With PBEsol, we obtain for Sr4IrPt3Si4 (I-42m) an enthalpy of formation of -0.76 eV atom⁻¹. With AM05, we obtain for rhombohedral NiPtO3 (R-3, no. 148) (remark: not the ground state; doubtful: it includes the strain energy of another functional's geometry) an enthalpy of formation of -0.56 eV atom⁻¹. Calculations on pyrite-type RuS2 with r2SCAN yield an average volume per atom of 14.9 A^3/atom. In the lab, it shows a volume of 14.72 Å³/atom (diffraction). Calculations on rhombohedral Ta3Co8Sn (R3m, no. 160) with PBEsol yield a magnetic moment of 0.21 Bohr magnetons per atom. Calculations on Sr substituting for Ca in rhombohedral CaSnO3 (R-3, no. 148) (1 in 6) with HSE06 yield a substitution energy of 0.41 eV. Calculations on a neutral missing O atom (next to 4 Zn) in tetragonal ordered Mg0.2Cd0.4Zn0.4O (I-4m2, no. 119) (50-atom cell, from the pure elements) with PBEsol yield a ΔE_f of 3.76 eV. Calculations on monoclinic In6GaSn2 (C2/m, no. 12) with r2SCAN yield an average volume per atom of 25.8 A^3/atom. Calculations on the tetragonal NiCu4Al5 (101) surface (P4/mmm, no. 123) (5.8 Å film) with mBEEF (remark: doubtful) yield a DOS near E_F (about ±0.2 eV) of 0.388 states/eV per atom. With HSE06, we obtain for orthorhombic Ta3Nb5Pb (Imm2, no. 44) an enthalpy of formation of 0.02 eV atom⁻¹. With r2SCAN+D3(BJ), we obtain for As substituting for Se (site 3 of 4) in orthorhombic ordered TiW0.5Mo0.5Se4 (Imm2, no. 44) (1 in 16) a substitution energy of 1.94 eV. Calculations on Cs2CoS2F (P-3m1) with r2SCAN yield a calculated largest spacing between adjacent energy levels near the Fermi level of 1.335 eV and a calculated electronic gap between occupied and empty levels of 1.335 eV. Calculations on a neutral Al-on-Ga antisite (next to 1 As and 3 P) in Ga3Al4P6As (R3m) (42-atom cell) with WC yield a calculated largest spacing between adjacent energy levels near the Fermi level of 1.058 eV and a calculated electronic gap between occupied and empty levels of 1.058 eV. Calculations on a (110)-oriented film of ScAuAg (about 7 Å thick) with PBEsol yield an a of 4.958 angstrom, a b lattice parameter of 8.732 angstrom, an average nearest-neighbor distance of 2.810 angstrom and a thickness between the outermost atoms of 5.007 angstrom. With LAK, we obtain for the tetragonal SrCaGe (100) surface (P4/nmm, no. 129) (22.0 Å film) an electron affinity (EA) of 2.53 eV. Calculations on ZrMo2Se6 (P-31c) with rev-vdW-DF2 yield a calculated density of 6.524 g/cm3, an average nearest-neighbor distance of 2.587 angstrom, an a of 5.955 angstrom, a length of lattice vector c of 12.55 angstrom and an average bond length from Mo to its 6 closest atoms of 2.581 angstrom. With BEEF-vdW, we obtain for the orthorhombic In3AsSSe2 (100) surface (Pmn21, no. 31) (4.1 Å film) an E_vac − E_VBM of 5.90 eV. Calculations on C substituting for N (site 1 of 4) in ScAlN2 (C2/m) (1 in 16) with HSE06 (remark: doubtful: it includes the strain energy of another functional's geometry) yield a substitution energy of 4.70 eV. With LDA, we obtain for tetragonal Ba2SrAlO (P4/mmm, no. 123) a DOS near E_F (about ±0.4 eV) of 0.650 states/eV per atom. With HSE06, we obtain for the orthorhombic TiIn (100) surface (Pmma, no. 51) (9.7 Å film) a calculated electronic band gap of 0.00 eV. Calculations on the (100) surface of In2GaP2Sb (I-4m2) (6.3 Å film) with r2SCAN yield an E_vac − E_VBM of 4.70 eV. Calculations on Bi substituting for Te (site 2 of 2) in hexagonal WMo2Se2Te4 (P-6m2, no. 187) (1 in 16) with PBEsol (remark: doubtful: the moment doesn't fit the electron count, so bands are partly filled on this k-mesh) yield a cell spin magnetic moment of 0.577 μB and a maximum local spin moment of 0.125 μB. Calculations on a neutral Y antisite on the In site (site 2 of 2) in rhombohedral KYIn2Br6 (R3, no. 146) (30-atom cell) with MS0 yield a calculated largest spacing between adjacent energy levels near the Fermi level of 2.099 eV and a calculated electronic gap between occupied and empty levels of 0.437 eV. With HSE06, we obtain for the monoclinic Ti2Se (100) surface (C2/m, no. 12) (20.6 Å film) (remark: doubtful: it includes the strain energy of another functional's geometry) a surface energy of 1.02 J/m². With PBEsol, we obtain for the tetragonal YGeS (100) surface (P4/nmm, no. 129) (11.2 Å film) a DOS near E_F (about ±0.2 eV) of 0.377 states/eV per atom.